Computed values

We ran PBE0@PBE on a (110)-oriented surface of zinc-blende ZnS (space group F-43m, cubic) (11.4 Å slab) and found that its calculated lowest direct bandgap is 4.324 eV. In experiments on bulk ZnS (zinc blende, F-43m), the band gap is 3.68 eV (direct, bulk). When wurtzite boron nitride is calculated with DFT (LDA), the calculated lowest direct bandgap is 8.123 eV. Experiment gives BN (hexagonal (h-BN), P63/mmc) a smallest direct gap of 6.45 eV (film, doped, 300 K, photocurrent excitation spectroscopy). When the (11-20) surface of wurtzite AlN (space group P63mc) (6.3 Å film) is calculated with PBE0@PBE, the calculated lowest direct bandgap is 4.713 eV. Experimentally, bulk AlN (wurtzite, P63mc) has a band gap of 6.2 eV (300 K, direct). We ran hybrid DFT (HSE06) on a (10-10)-oriented surface of wurtzite mercury telluride (4.0 Å slab) and found that its calculated lowest direct bandgap is 1.626 eV. In experiments on bulk HgTe (F-43m), the band gap is 0.0 eV (300 K). We ran DFT (PBEsol) on the (11-20) surface of CdHgSeTe (space group R3m) (4.5 Å film) and found that its calculated lowest direct bandgap is 1.603 eV. We ran rev-vdW-DF2 on a nanosheet of HfPtS4 (space group C2/m, monoclinic) (layer number N = 1) and found that its calculated lowest direct bandgap is 1.103 eV. We ran HSE06@PBE on a (100)-oriented surface of ordered Rb0.5Na0.5LiO (space group Pmn2_1, orthorhombic) (5.2 Å slab) and found that its calculated lowest direct bandgap is 2.725 eV. When GaAl4Sb5 (space group Imm2) is calculated with LAK, the calculated lowest direct bandgap is 1.711 eV. In experiments on Al0.8Ga0.2Sb (alloy, F-43m), the band gap is 1.49 eV (300 K, cast ingot, p-type 8.6e17 to 2.8e18 cm-3, optical). When a (001)-oriented surface of rock-salt lead telluride (19.3 Å slab) is calculated with revPBE, the calculated lowest direct bandgap is 1.004 eV. Measurements on bulk PbTe (rocksalt, Fm-3m) find a smallest direct gap of 0.32 eV (300 K). When SnGeSiN4 (space group P21/m) is calculated with DFT (PBEsol), the calculated lowest direct bandgap is 1.770 eV. We ran HSE06@PBE on a (11-20)-oriented surface of ordered ZnSe0.5Te0.5 (space group P3m1, trigonal) (8.3 Å slab) and found that its calculated lowest direct bandgap is 2.792 eV. As measured, bulk ZnSe0.5Te0.5 (alloy, F-43m) has a band gap of 2.3 eV. When a nanosheet of BiSb5Se3Te6 (space group Cm, monoclinic) (2-layer-thick film) is calculated with DFT (LDA), the calculated lowest direct bandgap is 0.453 eV.